Simulation summary

full-Heusler NbNi₂Ga
functional: PBEsol
mass density: 9.022 g/cc
average distance from each atom to its closest neighbor: 2.558 Å
lattice parameter a: 5.907 Å
average Nb-site bond length (8 nearest neighbors): 2.558 Å
lab value: a = 5.958 Å (Cu2MnAl type)

TaNb3 (space group Fm-3m)
functional: PBEsol
mass density: 10.90 g/cc
average distance from each atom to its closest neighbor: 2.834 Å
lattice parameter a: 6.544 Å
mean bond length at the Nb site for 8-fold coordination: 2.834 Å
mean bond length at the Ta site for 8-fold coordination: 2.834 Å

Zn₂C (space group Fm3̄m)
functional: PBEsol
mass density: 7.033 g/cc
average distance from each atom to its closest neighbor: 2.220 Å
lattice parameter a: 5.128 Å
average Zn-site bond length (4 nearest neighbors): 2.220 Å

zinc monoxide (ZnO) (space group F4̄3m), +1.5% biaxial strain parallel to (001)
functional: PBEsol
mass density: 5.674 g/cc
average distance from each atom to its closest neighbor: 1.978 Å
minimum first-shell distance around O: 1.978 Å
largest O–ligand distance in the first coordination shell: 1.978 Å
out-of-plane strain normal to (001): -2.388 %
lab value: unstrained ZnO (zincite, P63mc): density = 5.68 g/cm³ (specific gravity)

Cd2TeSe (space group P-4m2)
functional: PBEsol
mass density: 5.750 g/cc
average distance from each atom to its closest neighbor: 2.695 Å
mean bond length at the Te site for 4-fold coordination: 2.788 Å
mean bond length at the Se site for 4-fold coordination: 2.664 Å

WNb (space group Pm3̄m)
functional: PBEsol
mass density: 13.96 g/cc
average distance from each atom to its closest neighbor: 2.775 Å
lattice parameter a: 3.205 Å
average Nb-site bond length (8 nearest neighbors): 2.775 Å

RuNiGe₂ (space group P4/mmm)
functional: PBEsol
mass density: 9.730 g/cc
average distance from each atom to its closest neighbor: 2.551 Å
lattice parameter a: 3.012 Å
lattice constant c: 5.738 Å
average Ge-site bond length (14 nearest neighbors): 2.738 Å

CaSnN₂ (space group R3̄m)
functional: r²SCAN
mass density: 4.005 g/cc
average distance from each atom to its closest neighbor: 2.045 Å
lattice parameter a: 3.808 Å
lattice constant c: 18.50 Å
average Sn-site bond length (2 nearest neighbors): 1.893 Å

spinel MgRh₂O₄
functional: PBEsol
mass density: 6.308 g/cc
average distance from each atom to its closest neighbor: 2.016 Å
lattice parameter a: 8.524 Å
average Rh-site bond length (6 nearest neighbors): 2.043 Å
lab value: a = 8.53 Å (spinel)

ordered Mg₀.₂₅Cd₀.₇₅O (space group Pm3̄m)
functional: PBEsol
mass density: 7.136 g/cc
average distance from each atom to its closest neighbor: 2.313 Å
lattice parameter a: 4.626 Å
mean bond length at the Cd site for 6-fold coordination: 2.313 Å
mean bond length at the Mg site for 6-fold coordination: 2.313 Å

Nb₄Ru₂CN (space group P3̄m1)
functional: PBEsol
mass density: 9.247 g/cc
average distance from each atom to its closest neighbor: 2.300 Å
lattice parameter a: 3.043 Å
lattice constant c: 13.43 Å
average Ru-site bond length (12 nearest neighbors): 2.896 Å

lithium fluoride (LiF)
functional: PBEsol
mass density: 2.686 g/cc
average distance from each atom to its closest neighbor: 2.001 Å
lattice parameter a: 4.003 Å
average F-site bond length (6 nearest neighbors): 2.001 Å
lab value: density = 2.639 g/cm³ (single crystal, 298 K), a = 4.02 Å (X-ray diffraction)

B2 cobalt monoaluminide, -1.6% biaxial strain parallel to (001)
functional: PBEsol
mass density: 6.444 g/cc
average distance from each atom to its closest neighbor: 2.432 Å
minimum first-shell distance around Al: 2.432 Å
largest Al–ligand distance in the first coordination shell: 2.432 Å
out-of-plane strain normal to (001): 1.665 %
lab value: unstrained CoAl (Pm-3m): density = 6.04 g/cm³

WNbCSi (space group Pmm2)
functional: r²SCAN
mass density: 9.664 g/cc
average distance from each atom to its closest neighbor: 2.311 Å
lattice parameter a: 2.854 Å
lattice constant b: 2.892 Å
lattice constant c: 6.598 Å
average Nb-site bond length (2 nearest neighbors): 2.256 Å

MoRhAl₂ (space group P4/mmm)
functional: PBEsol
mass density: 7.486 g/cc
average distance from each atom to its closest neighbor: 2.635 Å
lattice parameter a: 4.416 Å
lattice constant c: 2.876 Å
average Mo-site bond length (12 nearest neighbors): 2.756 Å

SbBN₂ (space group P4̄m2)
functional: PBEsol
mass density: 6.459 g/cc
average distance from each atom to its closest neighbor: 1.784 Å
lattice parameter a: 2.824 Å
lattice constant c: 5.178 Å
average Sb-site bond length (4 nearest neighbors): 2.292 Å

yttrium dicarbide (YC₂) (space group P6/mmm)
functional: PBEsol
mass density: 6.474 g/cc
average distance from each atom to its closest neighbor: 1.986 Å
lattice parameter a: 2.922 Å
lattice constant c: 3.916 Å
average C-site bond length (3 nearest neighbors): 1.687 Å
lab value: YC2 (tetragonal, I4/mmm): density = 4.53 g/cm³

B2 RuGa
functional: PBEsol
mass density: 10.61 g/cc
average distance from each atom to its closest neighbor: 2.590 Å
lattice parameter a: 2.990 Å
average Ga-site bond length (8 nearest neighbors): 2.590 Å
lab value: a = 3.01 Å (CsCl type)

Mg₂FeBr₆ (space group Fm3̄m)
functional: r²SCAN
mass density: 3.995 g/cc
average distance from each atom to its closest neighbor: 2.714 Å
lattice parameter a: 9.902 Å
average Br-site bond length (first coordination sphere): 2.489 Å

TaVC₂ (space group R3m)
functional: PBEsol
mass density: 8.568 g/cc
average distance from each atom to its closest neighbor: 1.973 Å
lattice parameter a: 3.278 Å
lattice constant c: 15.99 Å
average V-site bond length (4 nearest neighbors): 1.951 Å

lanthanum monosulphide (LaS) (space group P6₃/mmc)
functional: PBEsol
mass density: 5.652 g/cc
average distance from each atom to its closest neighbor: 2.937 Å
lattice parameter a: 3.985 Å
lattice constant c: 7.304 Å
average S-site bond length (6 nearest neighbors): 2.937 Å
lab value: LaS (cubic, Fm-3m): density = 5.75 g/cm³

fcc elemental ruthenium
functional: PBEsol
remark: doubtful
mass density: 12.55 g/cc
lab value: Ru (P63/mmc): density = 12.2 g/cm³ (at STP)

TaMo (space group Pm-3m)
functional: PBEsol
mass density: 14.10 g/cc
average distance from each atom to its closest neighbor: 2.767 Å
lattice parameter a: 3.195 Å
average Ta-site bond length (8 nearest neighbors): 2.767 Å

gallium monophosphide (GaP), -0.8% biaxial strain parallel to (001)
functional: PBEsol
mass density: 4.201 g/cc
average distance from each atom to its closest neighbor: 2.347 Å
minimum first-shell distance around Ga: 2.347 Å
largest Ga–ligand distance in the first coordination shell: 2.347 Å
out-of-plane strain normal to (001): 0.687 %
lab value: unstrained GaP (zincblende, F-43m): density = 4.13 g/cm³ (300 K)

CdAgSb (space group F4̄3m)
functional: PBEsol
mass density: 8.079 g/cc
average distance from each atom to its closest neighbor: 2.837 Å
lattice parameter a: 6.552 Å
average Cd-site bond length (4 nearest neighbors): 2.837 Å

AgSn₃ (space group P6̄m2)
functional: PBEsol
mass density: 8.078 g/cc
average distance from each atom to its closest neighbor: 3.042 Å
lattice parameter a: 3.308 Å
lattice constant c: 10.06 Å
average Sn-site bond length (12 nearest neighbors): 3.270 Å

YPt₅ (space group P6/mmm)
functional: PBEsol
mass density: 16.61 g/cc
average distance from each atom to its closest neighbor: 2.721 Å
lattice parameter a: 5.277 Å
lattice constant c: 4.410 Å
average Pt-site bond length (first coordination sphere): 2.666 Å

InAu₂Sb (space group P6̄m2)
functional: PBEsol
mass density: 11.69 g/cc
average distance from each atom to its closest neighbor: 2.802 Å
lattice parameter a: 4.323 Å
lattice constant c: 5.535 Å
average Au-site bond length (8 nearest neighbors): 2.832 Å

L12 YPt3 (space group Pm-3m)
functional: PBEsol
mass density: 16.71 g/cc
average distance from each atom to its closest neighbor: 2.872 Å
lattice parameter a: 4.061 Å
average Y-site bond length (12 nearest neighbors): 2.872 Å
lab value: a = 4.075 Å (ordered Cu3Au type)

TaNbP2 (space group Pc)
functional: PBEsol
mass density: 8.992 g/cc
average distance from each atom to its closest neighbor: 2.513 Å
lattice parameter a: 4.688 Å
lattice constant b: 4.688 Å
lattice constant c: 6.111 Å
β angle of the conventional unit cell: 112.6 °

Sn₃PbTe₄ (space group Pm3̄m)
functional: PBEsol
mass density: 7.052 g/cc
average distance from each atom to its closest neighbor: 3.162 Å
lattice parameter a: 6.323 Å
mean bond length at the Pb site for 6-fold coordination: 3.162 Å
mean bond length at the Sn site for 6-fold coordination: 3.162 Å

PdAgSn₂ (space group P3̄m1)
functional: PBEsol
mass density: 8.931 g/cc
average distance from each atom to its closest neighbor: 2.739 Å
lattice parameter a: 4.166 Å
lattice constant c: 5.589 Å
average Ag-site bond length (8 nearest neighbors): 2.834 Å